| Crystal | Space group | experiment | Method | Remark | Result |
|---|---|---|---|---|---|
| CaNb2O6 | P-31m | CaNb2O6 (Pbcn): refractive index 2.1 (along b, immersion in S-Se melts) | HSE06, of the electrons alone, at long wavelengths | - | optical anisotropy Δn 0.373; refractive index n 2.008 |
| Ba2CaWO6 | R-3 | Ba2CaWO6 (I4/m): volume 14.81 Å³/atom (diffraction) | r²SCAN | - | volume per atom 14.8 Å³ per atom |
| BaBe2(PO4)2 | C2/c | - | r²SCAN | without LO-TO splitting | ω_max(Γ) 1196 cm-1 |
| Y2Ni2Sn | Immm | - | phonons alone in r2SCAN, at 300 K | - | electron MFP at 300 K 4.7 nm |
| Pb2TeO5 | C2/c | - | r2SCAN, averaged at 300 K | - | average hole effective mass 1.58 m₀ |
| K2NbSbO6 | Fm-3m | - | r²SCAN | - | magnetic moment 0.00 Bohr magnetons per atom |
| BaSr2 | P-3m1 | - | isotropic Eliashberg theory in PBEsol | - | superconducting critical temperature Tc from the isotropic Eliashberg equations 0.0 K |
| Li2Ga2Te3S | C2 | - | r²SCAN | - | volume per atom 27.2 Å³ per atom |
| RhSn4 | P3121 | - | r²SCAN | - | hyperbolic bandwidth 0.00 eV; C* value in CIELAB colour space 2; CIE 1976 lightness (L*) 84; a* 1; b* 1; minimum ħω_p over polarizations 1.89 eV |
| Cs2Pt2Bi2I | I4/mmm | - | r2SCAN+rVV10 | - | magnetic moment 0.00 Bohr magnetons per atom |
| Zr6CoSn2 | P-62m | - | PBEsol, Reuss's bound at 300 K | - | BR (300 K, PBEsol) 115 GPa |
| CaCuGe | P-6m2 | - | r²SCAN | - | minimum ħω_p over polarizations 4.50 eV; α_sol (flat surface) 41 %; −ε1/ε2 at 250 nm 0.23; optical reflectivity at a wavelength of 250 nm 41 %; daylight transmittance at a film thickness of 10 nm 28 % |